## RbYO2 (rubidium yttrium oxide) [P63/mmc]
HSE results
V/N: 17.0 Å^3/atom

## Th-Fe-Ni compound ThFe3Ni2 [P6/mmm]
r²SCAN results
V/N: 14.8 Å^3/atom

## Zr5Si3P [P63/mcm]
r²SCAN results
V/N: 18.3 Å^3/atom

## Th3Al3Si (thorium aluminum silicide) [Imm2]
r²SCAN results
V/N: 24.8 Å^3/atom

## PrRh2IrB2 (praseodymium rhodium iridium boride) [P6/mmm]
r2SCAN+rVV10 results
V/N: 13.5 Å^3/atom

## Tl2HgBr4 (thallium mercury bromide) [P21]
r2SCAN+rVV10 results
V/N: 33.8 Å^3/atom

## MgRuB4 (magnesium ruthenium boride) [Cmmm]
r²SCAN results
V/N: 9.3 Å^3/atom

## Pt3Se2I2 [R3m]
GGA-PBE results
V/N: 44.2 Å^3/atom

## Y3Bi5O12 (yttrium bismuth oxide) [I-43m]
r²SCAN results
V/N: 16.6 Å^3/atom

## ZnCN2 [R3m]
r²SCAN results
V/N: 12.2 Å^3/atom
experiment: ZnCN2 (I-42d): volume 13.16 Å³/atom (293 K, diffraction)

## Pd-Au-Hg compound Pd2AuHg [I4/mmm]
r²SCAN results
V/N: 16.8 Å^3/atom

## Cs3AgAuI5 (cesium silver gold iodide) [Cc]
r2SCAN+rVV10 results
V/N: 42.0 Å^3/atom

## hexagonal Pd2As
r²SCAN results
V/N: 15.6 Å^3/atom
experiment: Pd2As (Cmc21): volume 14.98 Å³/atom (diffraction)

## NaBi2H2I [P-3m1]
r²SCAN results
V/N: 28.5 Å^3/atom

## Na2(NO3)Br [Pnma]
r2SCAN+rVV10 results
V/N: 16.1 Å^3/atom

## PbPo [Fm-3m]
r2SCAN+rVV10 results
V/N: 36.2 Å^3/atom
experiment: volume 35.77 Å³/atom (diffraction)